Computed values

According to SevenNet-l3i5 (machine-learned potential), ordered In0.5Ga0.5Ni (P4/mmm) has a V/N of 14 Å^3/atom. At the SCAN+rVV10 level, Sn2PtS6 (P-3m1) shows a V/N of 22 Å^3/atom. According to DFT-PBEsol, Ca2Ti2SnSiO10 (C2) (+2.25% biaxial strain in the (010) plane) has a V/N of 13 Å^3/atom. At the GFN1-xTB (tight binding) level, In5NP4 (Imm2) shows a V/N of 25 Å^3/atom. At the DFT (LDA) level, LiCu3 (Pm-3m) shows a V/N of 11 Å^3/atom. According to DFT-PBEsol, Sn2SeS3 (R-3m) has a V/N of 24 Å^3/atom. When Bi2Se2Te (R-3m) is measured, the volume is 29.43 Å³/atom (diffraction). At the r2SCAN+rVV10 level, skippenite (Bi2Se2Te) (R-3m) shows a V/N of 31 Å^3/atom. According to PET-MAD-S 1.6 (machine-learned potential), La4Pd2Zn2BC (I4/mmm) (+2.4% uniaxial strain along [100]) has a V/N of 23 Å^3/atom. At the DFT-HSE06 level, Ti6Ga2O (Fm-3m) shows a V/N of 15 Å^3/atom. Experimentally, WP2 (C2/m) has a volume of 14.60 Å³/atom (diffraction). According to MACE-MPA-0 (machine-learned potential), α-WP2 has a V/N of 15 Å^3/atom. According to r2SCAN+SOC, CaSe (P6_3/mmc) has a V/N of 26 Å^3/atom. At the DFT-r2SCAN level, ordered Si0.5Ge0.125Sn0.375 (P2) shows a V/N of 26 Å^3/atom.